DFT results

DFT (PBE) run on GeMgP2(010) slab (Pna21), 4.1 Å film finished: ionization energy = 5.72 eV
DFT-LDA run on zincblende CdTe, neutral H interstitial (H_i), 32-atom cell finished: computed widest gap near the Fermi level = 0.404 eV, computed gap between filled and empty levels = 0.000 eV; vs measured: undoped CdTe (sphalerite, F-43m): band gap = 1.5 eV (at Γ)
HSEsol run on ordered Si0.5Ge0.25Sn0.25(11-20) slab (P3m1), 10.3 Å film, hydrogen-capped finished: computed smallest direct gap = 1.936 eV
DFT (PBE) run on Au-In-Ga compound AuInGa (F-43m), neutral Ga on the Au site (GaAu), 24-atom cell finished: density of states within about 0.4 eV of the Fermi level = 0.320 states/eV per atom
HSEsol run on α-GeTe (R3m), (11-20) surface, 10.6 Å film finished: electron affinity = 4.27 eV; vs measured: GeTe (R3m): electron affinity = 4.2 eV (2e+20 carriers per cm³, from Al-Al2O3-GeTe junction, tunnelling)
DFT (PBE) run on HfZrS3Se (P3m1), neutral Se interstitial, 24-atom cell, from the pure elements (remark: doubtful: it includes the strain energy of another functional's geometry) finished: formation energy = 2.34 eV
RPBE run on GeSi10Sn (Pm) (remark: doubtful: it includes the strain energy of another functional's geometry) finished: formation energy = 0.07 eV/atom
DFT (PBE) run on PtCu3 (Pm-3m), (111) surface, 4.3 Å film finished: mean distance to the nearest neighbour = 2.570 Å, distance between the film's outermost nuclei = 2.185 Å, shortest distance between two atoms = 2.562 Å
WC run on GeO6Ti2 (C2) (remark: doubtful: it includes the strain energy of another functional's geometry) finished: formation energy = -2.52 eV/atom
DFT-LDA run on vanadium selenide VSe2 (P-3m1), 2D sheet, 1 layer finished: density of states within about 0.2 eV of the Fermi level = 0.863 states/eV per atom, largest spin moment on one atom = 0.000 μB, spin polarisation near the Fermi level = -12.21 %
DFT (r2SCAN) run on dhcp Pd finished: lattice constant a = 2.758 Å, lattice constant c = 9.112 Å
EAM (force field) run on V (Im-3m) finished: volume = 13.9 Å³/atom; vs measured: volume = 13.86 Å³/atom (diffraction)
DFT (PBE) run on Pt-Ni-Al compound Pt3Ni3Al2 (Pmmm), substitutional Fe on the Al site (FeAl) (next to 8 Ni and 4 Pt), under +2.4% of biaxial strain in the (001) plane, 25% Fe finished: density of states within about 0.4 eV of the Fermi level = 0.738 states/eV per atom, spin polarisation near the Fermi level = -32.44 %, net spin moment of the cell = 7.027 μB, largest spin moment on one atom = 3.111 μB
PET-MAD-S 1.6 (machine-learned potential) run on ordered Hg0.25Zn0.75Te0.75Se0.25 (Cm) finished: volume = 28.7 Å³/atom
PBE+D3(BJ) run on SnPtS4 (C2/m), sheet, 1 layer finished: cleavage energy = 0.38 J/m2
DFT (PBEsol) run on sodium niobium oxide NaNbO3 (R3c), (11-20)-oriented surface, 10.8 Å film finished: electron affinity = 3.83 eV
rev-vdW-DF2 run on Sb2SnTe4 (R-3m), neutral Sn vacancy (VSn), 28-atom cell finished: mean outward shift of the defect site's first shell of neighbours = -0.061 Å, largest shift of a host atom = 0.276 Å
TPSS run on ordered BiSbSe0.5Te2.5 (P-1), substitutional Mg on the Bi site (MgBi), 1 in 6 finished: computed widest gap near the Fermi level = 0.202 eV, computed gap between filled and empty levels = 0.000 eV
DFT (r2SCAN) run on magnesium cadmium oxide Mg2CdO3 (C2/m), (100)-oriented surface, 19.8 Å film finished: computed smallest direct gap = 2.616 eV
HSE06@PBE run on ordered Mg0.75Zn0.25O (Cmmm) finished: computed band gap = 5.00 eV
DFT (PBEsol) run on ordered Sc0.4In0.2Al0.4N (R-3m) finished: bulk modulus = 220 GPa
PET-OMat-S (machine-learned potential) run on tantalum tin sulfide TaSnS4 (P2/m) (remark: doubtful: it includes the strain energy of another functional's geometry) finished: formation energy = -0.67 eV/atom
DFT (PBE) run on cesium scandium vanadium oxide Cs3ScV2O8 (P-3m1), neutral O vacancy (Vac_O) (4-fold site), 28-atom cell, from the pure elements finished: formation energy = 5.17 eV
PBE+D3(BJ) run on ordered GaSe0.5S0.5 (P63mc), 2D sheet, 2 layers finished: mean electron effective mass = 0.18 m_e
DFT (PBE) run on ordered In0.25Ga0.75Sb (P-43m) finished: density = 5.324 g/cm³, mean distance to the nearest neighbour = 2.725 Å, lattice constant a = 6.324 Å, mean distance from In to its 4 nearest neighbours = 2.826 Å, mean distance from Ga to its 4 nearest neighbours = 2.711 Å
BLYP run on ordered Hf0.5Zr0.5O2(100) slab (Pmmn), 3.5 Å film finished: computed band gap = 3.64 eV
DFT (PBE) run on ordered W0.5Mo0.5O2 (Cm), 2D sheet, 2 layers finished: ionization energy = 6.45 eV
DFT (r2SCAN) run on Ge2Si2TaTi (F222) finished: density of states within about 0.4 eV of the Fermi level = 0.285 states/eV per atom
DFT (PBEsol) run on Fe-Pt-Pd-Ni compound FePtPd2Ni2 (C2), (100)-oriented surface, 8.7 Å film finished: surface energy = 1.83 J/m2
PET-OMat-S (machine-learned potential) run on Ni-Rh-Cu-Al compound NiRh3Cu2Al2 (Fmm2) finished: transverse speed of sound in a polycrystal = 2.522 km/s, elastic Debye temperature = 358.5 K
DFT-LDA run on magnesium zinc cadmium oxide Mg2Zn3CdO6 (Cm) finished: density = 5.183 g/cm³, mean distance to the nearest neighbour = 1.965 Å, lattice constant a = 17.11 Å, lattice constant b = 3.259 Å, lattice constant c = 5.207 Å, β of the conventional cell = 90.20 °
GW (G0W0 from PBE) run on lithium gallium carbide LiGaC (F-43m) finished: computed band gap = 1.37 eV